First-principles data

Task: estimate the r2SCAN meta-GGA result for Hf5As4 (space group P63/mcm).
Answer: bulk modulus B0 141 GPa

Task: estimate the r2SCAN meta-GGA result for delafossite AgRhO2 (space group R-3m).
Answer: bulk modulus B0 164 GPa

Q: What does r2SCAN+rVV10 give for CsLi17VSb5S24 (space group P1)?
A: The bulk modulus B0 is 25 GPa.

Q: What does r2SCAN meta-GGA give for Zr19Te20 (space group Pm)?
A: The bulk modulus B0 is 89 GPa.

Task: estimate the r2SCAN meta-GGA result for TaW2Mo (space group P1).
Answer: bulk modulus B0 279 GPa

Task: estimate the r2SCAN meta-GGA result for ZrCoNiAl (space group F-43m).
Answer: bulk modulus B0 158 GPa

Task: estimate the r2SCAN+U result for Y2Mo2O7 (space group I41/a).
Answer: bulk modulus B0 195 GPa

Task: estimate the r2SCAN meta-GGA result for MnAu6Al2 (space group C2/m).
Answer: bulk modulus B0 135 GPa

Task: estimate the r2SCAN+U result for Co2(TeO3)F2 (space group Pnma).
Answer: bulk modulus B0 81 GPa

Task: estimate the r2SCAN+U result for LiNd3CuHf(SO4)4(TeO3)4 (space group P1).
Answer: bulk modulus B0 44 GPa

Task: estimate the r2SCAN meta-GGA result for CuW2N3 (space group P63/mmc).
Answer: bulk modulus B0 300 GPa

Task: estimate the r2SCAN meta-GGA result for LiBeGaAs2 (space group P-4m2).
Answer: bulk modulus B0 70 GPa

Task: estimate the r2SCAN meta-GGA result for CsSc4Zr3N8 (space group R-3m).
Answer: bulk modulus B0 176 GPa

Task: estimate the r2SCAN+rVV10 result for RbAu(OH)4 (space group C2/m).
Answer: bulk modulus B0 34 GPa

Q: What does r2SCAN meta-GGA give for Sr2(AsO4)Cl (space group Pbcm)?
A: The bulk modulus B0 is 55 GPa.

Task: estimate the r2SCAN+rVV10 result for BiInO2F2 (space group P2/c).
Answer: bulk modulus B0 107 GPa

Q: What does r2SCAN meta-GGA give for Au3TaS4 (space group P-43m)?
A: The bulk modulus B0 is 37 GPa.

Task: estimate the r2SCAN+rVV10 result for RbKSn2O3 (space group R-3m).
Answer: bulk modulus B0 35 GPa

Task: estimate the r2SCAN meta-GGA result for ScBO3 (scandium borate) (space group C2/c).
Answer: bulk modulus B0 197 GPa
As measured, ScBO3 (R-3c) has a bulk modulus of 166 GPa (synchrotron powder XRD in a diamond anvil cell at room temperature).

Task: estimate the r2SCAN meta-GGA result for Al2Cr2WO12 (space group P-1).
Answer: bulk modulus B0 32 GPa

Q: What does r2SCAN meta-GGA give for Ti9Zn6Sn2N6 (space group P-1)?
A: The bulk modulus B0 is 88 GPa.

Q: What does r2SCAN meta-GGA give for Tl2Ce2O7 (space group Fd-3m)?
A: The bulk modulus B0 is 160 GPa.

Task: estimate the r2SCAN+U result for LiVO3 (lithium metavanadate) (space group R-3).
Answer: bulk modulus B0 101 GPa

Q: What does r2SCAN meta-GGA give for Sr3LaH9 (space group Pm-3m)?
A: The bulk modulus B0 is 43 GPa.